Task: estimate the HSE06 result for orthorhombic Fe$_{5}$Ge$_{2}$ (Ibam).
Answer: net spin moment 1.94 μB per atom

Task: estimate the r2SCAN+rVV10 result for trigonal MnP$_{2}$Se$_{2}$ (P-3m1) (remark: doubtful: it relaxed to a cell whose proportions differ from the given one's by over 8%).
Answer: net spin moment 0.56 μB per atom

Task: estimate the MS-B86bl result for tetragonal Pd$_{6}$NiBi (P4/mmm) (-2% uniaxial strain along [001]).
Answer: net spin moment 0.23 μB per atom

Q: What does HSE06 give for Mn3Co2PtIr2 (Fmm2) (on the lattice of Mn3Co2PtNi2)?
A: The net spin moment is 0.00 μB per atom.

Q: What does PBEsol give for Sr3RuFe2O9 (P-3m1) (+1% biaxial strain in the (11-20) plane, other dimensions held)?
A: The net spin moment is 0.66 μB per atom.

Task: estimate the WC result for Co2Ni3 (I4/mmm) (on the lattice of Rh2Ni3).
Answer: net spin moment 1.14 μB per atom

Task: estimate the PBEsol result for trigonal Fe$_{2}$Al$_{3}$ (P-3m1) (remark: not the ground state).
Answer: net spin moment 0.65 μB per atom

Task: estimate the MGGAC result for cubic Pu$_{4}$As$_{3}$P (Pm-3m) (+1.5% biaxial strain in the (001) plane, other dimensions held).
Answer: net spin moment 2.46 μB per atom

Task: estimate the WC result for orthorhombic FeCoPtNi (Pmmm).
Answer: net spin moment 1.38 μB per atom
As measured, FeCoPtNi (alloy, Fm-3m) has a saturation moment per atom of 1.452 μB (50 K, isothermal magnetization).

Q: What does r2SCAN give for Mn3Sn (P63/mmc)?
A: The net spin moment is 2.79 μB per atom.

Task: estimate the r2SCAN result for orthorhombic Cu$_{2}$CoGaSe$_{4}$ (Fmm2) (spins parallel).
Answer: net spin moment 0.29 μB per atom

Q: What does r2SCAN give for VTi2Si2C5 (P3m1) (+3% biaxial strain in the (11-20) plane, other dimensions held)?
A: The net spin moment is 0.09 μB per atom.